Calculated properties

Formula  Space group  Case  Method  Mean atomic volume [Å³ per atom]  expt.
AgZn3SbO6  R-3c  -  SevenNet-l3i5 (machine-learned potential)  13  -
monoclinic Ga<sub>2</sub>O<sub>3</sub>  -  +2% (100) biaxial strain  PET-OMAD-S (machine-learned potential)  11  unstrained Ga2O3 (C2/m): volume = 10.44 Å³/atom (273 K, diffraction)
hexagonal HfWN<sub>2</sub>  P-6m2, no. 187  -  PBEsol  11  -
monoclinic Zn<sub>2</sub>Hg<sub>2</sub>Se<sub>3</sub>Te  Pm, no. 6  under uniaxial strain of -2.4% in the [100] direction  r2SCAN  27  -
WC-type VN  -  -  PBEsol  8  VN (Fm-3m): volume = 8.77 Å³/atom (diffraction)
tetragonal ThGa<sub>2</sub>  I4<sub>1</sub>/amd, no. 141  +0.8% (001) biaxial strain  PBEsol  22  unstrained ThGa2 (I41/amd): volume = 22.10 Å³/atom (diffraction)
rhombohedral WTiSi<sub>2</sub>  R-3m, no. 166  -  LDA  15  -
L10 MnGa  P4/mmm  -  PBE  13  -
Ir2Ni2SiGe  P3m1  -  PET-OMat-S (machine-learned potential)  13  -
tetragonal LuAlN<sub>2</sub>  P4/mmm, no. 123  -  PBEsol  11  -
CsKMgSe2  P-4m2  -  LDA  32  -
orthorhombic K<sub>2</sub>GeAs<sub>2</sub>  Ibam, no. 72  +2% (001) biaxial strain  PBEsol  31  unstrained K2GeAs2 (Ibam): volume = 30.58 Å³/atom (diffraction)